DFT results

Q: What does HSE06 hybrid DFT give for monoclinic ZrAg2Ba2Se4S [Cm, No. 8]?
A: The density is 5.834 g/cc, the average nearest-neighbor distance ⟨dNN⟩ is 2.761 Å, the lattice parameter a is 13.66 Å, the b-axis lattice constant is 4.108 Å, the c-axis length is 10.88 Å and the β (conventional cell) is 119.9 °.

Q: What does rVV10 give for orthorhombic C2Cl4N3P [Cmcm, No. 63] (-0.75% biaxial strain parallel to (010))?
A: The strain energy Es is 0.176 meV/atom and the average of the two in-plane principal stresses (tension taken as positive) is -0.202 GPa.

Q: What does SevenNet-0 (machine-learned potential) give for α-quartz SiO2?
A: The E_form is -2.84 eV/atom.
When it is measured, the formation enthalpy is -217.75 kcal/mol, or -3.1475 eV/atom (α-quartz, 298 K, fluorine bomb calorimetry).

Task: estimate the DFT (PBEsol) result for a two-dimensional structure of ZrSnS2Se2 (at the lattice parameters of SnGeS2Se2).
Answer: lowest optical-branch frequency at the BZ center (negative for an imaginary mode) 27.81 cm⁻¹

Task: estimate the WC result for hexagonal InAg3AuNi [P-6m2, No. 187].
Answer: calculated E_gap 0.00 eV

Task: estimate the r2SCAN meta-GGA result for rhombohedral Sn4CdSe5 [R-3m, No. 166].
Answer: atomic volume 26.5 A^3/atom

Task: estimate the PET-MAD-S 1.6 (machine-learned potential) result for monoclinic Cd2Si2Sb3P [C2, No. 5].
Answer: Hill shear modulus 26.27 GPa, VRH Young's modulus 67.85 GPa, polycrystalline Poisson's ratio ν (Hill average) 0.291, longitudinal sound velocity vl (polycrystalline) 4.194 km/s, S-wave velocity of the polycrystalline material 2.276 km/s and elastic Debye temperature θD 249.8 K

Q: What does BLYP give for rhombohedral AuIrF6 [R-3, No. 148]?
A: The E_form is -1.35 eV/atom.

Q: What does LAK give for YHf2N3 [I4/mmm]?
A: The atomic volume is 12.7 A^3/atom.

Task: estimate the HSE06 hybrid DFT result for tetragonal In3Sc4N7 [I4/mmm, No. 139] (+1% biaxial strain parallel to (001)).
Answer: calculated E_gap 1.59 eV

Q: What does HSE06 hybrid DFT give for rhombohedral Ru5W2 [R-3m, No. 166]?
A: The atomic volume is 14.1 A^3/atom.

Q: What does r2SCAN+rVV10 give for monoclinic C12F8N4S2 [C2/m, No. 12]?
A: The E_form is -0.33 eV/atom.

Q: What does rev-vdW-DF2 give for CO2-III [Cmce] (-1.2% uniaxial strain along [100])?
A: The atomic volume is 14.2 A^3/atom.
Experimentally, unstrained CO2 (Pa-3) has a volume of 14.82 Å³/atom (150 K, diffraction).

Task: estimate the PET-OMat-S (machine-learned potential) result for V2Fe [I4/mmm] (on the lattice of V2Ru).
Answer: bulk modulus K 175 GPa

Task: estimate the MACE-MPA-0 (machine-learned potential) result for tetragonal SiTe3 [P4/mmm, No. 123].
Answer: lowest optical-branch frequency at the BZ center (negative for an imaginary mode) -157.4 cm⁻¹

Task: estimate the DFT (PBEsol) result for LiTmNiSn [F-43m].
Answer: density of states within about 0.2 eV of the Fermi energy 2.401 states/eV per atom, mean Fermi speed 0.670 10⁵ m/s, DOS spin polarization near EF -86.03 % and largest on-site spin moment 1.464 μ_B

Q: What does HSE12s give for triclinic C5H6N2O5 [P-1, No. 2]?
A: The calculated E_gap is 3.73 eV.

Task: estimate the HSE06 hybrid DFT result for monoclinic TaTiO4 [P2_1/c, No. 14].
Answer: calculated E_gap 1.84 eV

Task: estimate the DFT-LDA result for tetragonal ZnPbO2 [P4mm, No. 99].
Answer: calculated E_gap 0.16 eV

Task: estimate the PET-OMat-S (machine-learned potential) result for monoclinic Al2RuCo3 [Cm, No. 8].
Answer: atomic volume 12.2 A^3/atom

Q: What does HSE06 hybrid DFT give for orthorhombic Ni6PdPt2Fe3 [Pmm2, No. 25] (7.5 GPa)?
A: The magnetic moment per atom is 1.37 μ_B/atom.

Task: estimate the HSE06+D3 result for In3Al3Se2Te4 [Cm].
Answer: calculated lowest direct bandgap 1.938 eV

Task: estimate the SCAN result for orthorhombic NiPt2Zr3Si3 [Imm2, No. 44] (at the lattice parameters of Ti3Pt2NiSi3).
Answer: me* 0.94 m_0

Q: What does HSE06 hybrid DFT give for Sr6AsP2At3 [C2/c]?
A: The E_form is -1.64 eV/atom.